DFT results

TaS₂H (R3m, No. 160)
functional: r2SCAN+D3(BJ)
formation enthalpy: -1.05 eV/atom

Sn3Pb3Si2 (P3m1)
functional: SCAN+rVV10
formation enthalpy: 0.22 eV/atom

HfScAu8Zn2 (P-1)
functional: r2SCAN+SOC
volume per atom: 17.3 Å^3/atom

Al₃InP₂Sb₂ (P3m1, No. 156)
functional: PET-OMat-S (machine-learned potential)
wavenumber of the lowest-lying optical phonon at the Brillouin zone centre (negative if imaginary): 39.53 cm⁻¹

WSSe (C2/m, No. 12)
functional: r2SCAN+rVV10
remark: without LO-TO splitting
highest phonon wavenumber at q = 0 (without LO–TO splitting): 370 cm⁻¹
measured: WSSe (Janus 2H-type monolayer, P3m1): highest zone-centre phonon = 420 cm⁻¹ (monolayer, 298 K, Raman)

Ba2AuSi (R3m)
functional: DFT (PBEsol)
resistivity ρ at 300 K: 77.6 uOhm cm

Re₃S₄SeTe (Cm, No. 8)
functional: DFT (LDA)
mean density of states in a window of roughly ±0.4 eV centred on EF: 0.440 states/eV per atom

AlCuRu (Cmcm, No. 63)
functional: hybrid DFT (HSE06)
volume per atom: 13.1 Å^3/atom

PtIrNi2Al4 (Pmm2)
functional: DFT (PBEsol)
remark: doubtful: the k-mesh, or the interpolation on it, may be too coarse
mean density of states in a window of roughly ±0.2 eV centred on EF: 0.343 states/eV per atom

Ba4AsP11 (P1)
functional: DFT (LDA)
remark: doubtful: it includes the strain energy of another functional's geometry
formation enthalpy: -0.70 eV/atom

GaZn₂AgTe₄ (I4̄2m, No. 121)
functional: PET-OMat-S (machine-learned potential)
Hill-averaged shear modulus GH: 17.95 GPa
Hill-averaged Young's modulus: 46.96 GPa
C11: 57.05 GPa
C12: 33.82 GPa
C13: 33.17 GPa
C33: 53.31 GPa

Zn₃MgGe₂O₈ (Cm, No. 8)
functional: DFT (PBEsol)
hole effective mass (harmonic mean over directions): 1.357 m₀
ω_max(Γ) of the simulation cell: 682.5 cm⁻¹